Computed values

Task: estimate the ωB97M-V/SMD//B3LYP-D4 result for the aqueous cleavage of the Si-N bond of Si(NH2)2(OH)-NHSiH3 (a cluster model of silicon nitride) by OH⁻ (1 further explicit water, etchant at 1 mol/L, associative path) (remark: this method missed its lab check; the change with temperature is unreliable; with so few waters the separated reactants lie too high, so the etchant seems too reactive; ωB97M-V's Si-N barriers are far below those from measured etch rates).
Answer: free energy of activation ΔG_act (80 °C, max. rise from reactants or any prior minimum) 52.0 kJ mol⁻¹ and base-10 logarithm of the per-bond Eyring rate in s⁻¹ at 80 °C and an etchant concentration of 1 mol L⁻¹ 5.2

Q: What does HSEsol give for a Zn-on-In antisite in InGaZnO4 in P2/m (with its cations ordered, in its lowest form at each charge) (remark: not checked against measurements)?
A: The relaxation volume in charge state -1 with the Fermi level at the valence band maximum is -4.8 Å³, the V_rel (q = -1, EF = CBM) is -8.4 Å³, the slope of defect formation energy vs. (001) biaxial tensile strain, charge state -1, Fermi level at VBM is 38 meV/% and the ∂E_form/∂ε for [100] uniaxial loading with free lateral relaxation, tensile strain positive, charge -1, Fermi energy at the VBM is 28 meV/%.

Q: What does hybrid DFT (HSE06) give for beryllium- and germanium-codoped wurtzite GaN, with 8.33% and 8.33% of cation sites occupied, respectively (stress-free, one quasi-random Ga40Be4Ge4N48 cell, single domain) (remark: not checked against measurements)?
A: The C11 is 370 GPa, the C12 is 130 GPa, the C13 is 94 GPa, the C33 is 395 GPa and the C44 is 102 GPa.

Task: estimate the r2SCAN+rVV10//rev-vdW-DF2 result for O-precovered Mo(110) (10.7 × 10¹⁴ O cm⁻²): H2* → 2 H* (1.12 nm² cell) (remark: the same calculation in rev-vdW-DF2 missed its lab check on clean surfaces' barriers; the layer rearranges into a lower form than its reference; the layer has a lower arrangement that the search missed).
Answer: reverse activation barrier from the separately adsorbed products 0.91 eV

Task: estimate the r2SCAN+rVV10 result for the reaction SiCl4(g) + H* → SiCl3* + HCl(g) (exchange with a surface group; the two bonds swap partners) at a surface Si atom on H-terminated Si(110) (1.25 nm² cell) (remark: not checked against measurements).
Answer: activation energy from the adsorbed state 2.79 eV, saddle-point energy relative to the separated reactants 2.50 eV, barrier for the back reaction of the adsorbed products 1.94 eV and ΔE‡_overall, largest rise from any state to a subsequent one, desorption step included 2.79 eV

Task: estimate the rev-vdW-DF2 result for subsurface O interstitial in Cu(111) (the most weakly bound atom of an adsorbed layer of 5.9 O atoms/nm² (3 per cell), with the others left on the surface, most stable site up to 2.15 Å deep) (remark: a host atom moved far off its site).
Answer: O height above the topmost atoms of the clean surface -0.63 Å, nearest-neighbor O–Cu distance 1.96 Å, minimum separation between this O and the remaining O adatoms 2.80 Å and net charge on oxygen (Bader partitioning) -1.02 e

Task: estimate the hybrid DFT (HSE06) result for Cl replacing N in Si2CN4 in Aea2 (on the 8b site with 1 C neighbours at a mean 1.21 Å) (remark: a further charge may be stable).
Answer: highest thermodynamically stable charge state 2 e and minimum stable charge state 0.00 e

Task: estimate the DFT (PBEsol) result for Ta2OsB2 in P4/mnc (r2SCAN structure).
Answer: resistivity–mean free path product for transport along a, constant-λ approximation 18.1 ×10⁻¹⁶ Ω m², (ρ₀λ)_c, constant mean free path 16.6 ×10⁻¹⁶ Ω m² and ρ×λ figure of merit (constant mean free path, from the isotropic average of the conductivity tensor) 17.6 ×10⁻¹⁶ Ω m²

Task: estimate the DFT (r2SCAN) result for F on O's site next to Ti on Hf's site in monoclinic HfO2 in P21/c (in its lowest form at each charge) (remark: not checked against measurements).
Answer: defect relaxation volume for q = 0 -1.8 Å³

Task: estimate the RPBE ΔSCF on r2SCAN+rVV10 geometries result for a surface Co atom (bonded to 9 Co, and to S of the adsorbate; 0.1 Å above the adsorbate-free surface's top heavy atom; one of 2 alike) beside intact adsorbed MeSH on bare Co(0001) (coverage 1.19 per nm²) (remark: its lab check passed, but had no case like this; at best metastable, as a reacted form is lower; about the mean of a spin-split line).
Answer: Co 2p3/2 binding energy shift relative to the substrate peak -0.10 eV

Q: What does B3LYP-D4/C-PCM with no outer waters give for [Ru(C5H5N)(H2O)5]³⁺(aq) (octahedral, doublet, ligand bound by 1 ring N; ligand, in any protonation state: pyridine)?
A: The maximum harmonic frequency ω_max is 3789 cm^-1.

Task: estimate the r2SCAN+rVV10 + spin-orbit coupling result for substitutional defect Co_Hf in an unsupported 1T-HfS2 sheet one monolayer thick (remark: such values missed their lab check).
Answer: trap level Et − Ev (−1/0) 0.30 eV, trap depth Ec − Et (−1/0) 1.26 eV, absolute (0/-1) transition level (vacuum level = 0) -6.34 eV, trap level Et − Ev (−2/−1) 1.54 eV, trap depth Ec − Et (−2/−1) 0.02 eV and absolute (-1/-2) transition level (vacuum level = 0) -5.10 eV

Task: estimate the rev-vdW-DF2 result for Ge substituting for one Ru atom in the first layer of the Ru(10-11) surface (remark: this method missed its lab check on pure metals).
Answer: Ge_Ru defect formation energy with chemical potentials from solid Ge and solid Ru -1.72 eV and energy change on moving the impurity to this site from an equivalent site 4.4 Å below the surface -2.00 eV

Q: What does r2SCAN + harmonic transition-state theory give for interstitial O (O_i) diffusion in Ni2Si in Pnma (in the fastest direction, along [010]) (remark: not checked against measurements)?
A: The common logarithm of the diffusion constant in m² s⁻¹ at 100 °C is -21.1, the common logarithm of the diffusion constant in m² s⁻¹ at 400 °C is -14.8, the common logarithm of the diffusion constant in m² s⁻¹ at 800 °C is -11.8, the Arrhenius activation energy Ea of diffusion at 400 °C is 1.05 eV and the log₁₀[D₀/(m² s⁻¹)] at 400 °C is -6.9.

Task: estimate the binary-encounter-Bethe (BEB) theory on Hartree-Fock orbitals with an ωB97M-V threshold result for gaseous PdOCl (name: chlorooxopalladium) (remark: not checked against measurements; its ionization threshold is unsure; Hartree-Fock's electronic state may differ from DFT's).
Answer: total electron-impact ionization cross section at 100 eV 9.09 Å², total electron-impact ionization cross section at 200 eV 7.55 Å², total electron-impact ionization cross section at 500 eV 4.63 Å² and total electron-impact ionization cross section at 1000 eV 2.87 Å²

Q: What does DFT (r2SCAN) give for an Bi atom occupying an W site in amorphous WN (mean over sites) (remark: a learned potential made the glass)?
A: The Bader partial charge of bismuth is 0.99 e, the Bader atomic volume of Bi is 18.1 Å³, the local moment on the Bi atom is 0.0 Bohr magnetons and the nearest-neighbour distance from Bi is 2.24 Å.

Q: What does PBEsol on r2SCAN+rVV10 geometries give for La in place of Zr at the 180° domain wall on (100) in polar orthorhombic (Pca21) ZrO2 (with the tetragonal pattern kept and the polar layers in register, charge -1, defect at (0, 0, 0) of the non-polar parent's cell, one defect per 51 Å² of wall) (remark: not checked against measurements; the wall slides freely from some places; the fixed cell favours places midway through a step; uncorrected for its images' field, which can attract the wall)?
A: The E_bind (defect–wall, positive when attractive) is 0.142 eV.

Task: estimate the DFT (PBEsol) result for the amorphous phase of Ti80Si20 (melt-quenched) (remark: a learned potential made the glass).
Answer: total DOS per atom at the Fermi energy 1.2 states/(eV atom)

Q: What does rev-vdW-DF2 give for NbO in Pm-3m (remark: has imaginary modes)?
A: The volume per atom is 12 A^3/atom.
When it is measured, the volume is 12.44 Å³/atom (diffraction).

Q: What does DFT (PBEsol) give for Sr3Sn5 in Cmcm (r2SCAN structure, axes b < a < c)?
A: The resistivity–mean free path product for transport along a, constant-λ approximation is 44.0 ×10⁻¹⁶ Ω m², the product of bulk resistivity and electron mean free path for current along b, with constant mean free path is 27.3 ×10⁻¹⁶ Ω m², the (ρ₀λ)_c, constant mean free path is 28.5 ×10⁻¹⁶ Ω m² and the ρ×λ figure of merit (constant mean free path, from the isotropic average of the conductivity tensor) is 31.7 ×10⁻¹⁶ Ω m².

Q: What does ωB97M-V//ωB97X-D3(BJ) give for dissociative electron attachment to gas-phase CuCl(OH) yielding Cl⁻ and Cu(OH) (remark: not checked against measurements; the double hybrid and the other functionals disagree)?
A: The thermodynamic threshold (T = 0 K) is -0.48 eV.

Q: What does r2SCAN + one-dimensional multiphonon theory with HSE06 coupling give for Tc replacing Ga in β-Ga2O3 in C2/m (on the Ga site with 6 O neighbours at a mean 2.00 Å, net spin 3 μB at charge +1 and 2 μB at charge 0) (remark: from an extrapolated curve; other routes probably dominate; such values missed their lab check badly, and real capture can be far faster)?
A: The direct multiphonon electron capture cross-section at 300 K, charge state +1 is 1.6e-17 cm².

Q: What does r2SCAN-D4//ωB97X-D3(BJ) give for the gas-phase dissociative electron attachment e⁻ + POI2 → POI + I⁻ (remark: not checked against measurements)?
A: The thermodynamic threshold (T = 0 K) is -2.11 eV.

Q: What does DFT (r2SCAN) give for Ge replacing La neighboring N replacing O in A-La2O3 (charge +2, at a 4-fold site of O, C1 symmetry, local vibrational mode: the highest of 3 found about its light atoms, an asymmetric O-N-Ge stretch) (remark: its lab check passed, but had no case like this; further local modes may be missing)?
A: The ν_harm(¹⁵N) − ν_harm(¹⁴N) for isotopic substitution of the defect N is -16.9 cm^-1 and the harmonic isotopic shift on replacing ¹⁶O with ¹⁸O at a site 1.51 Å from the defect's N is -13.5 cm^-1.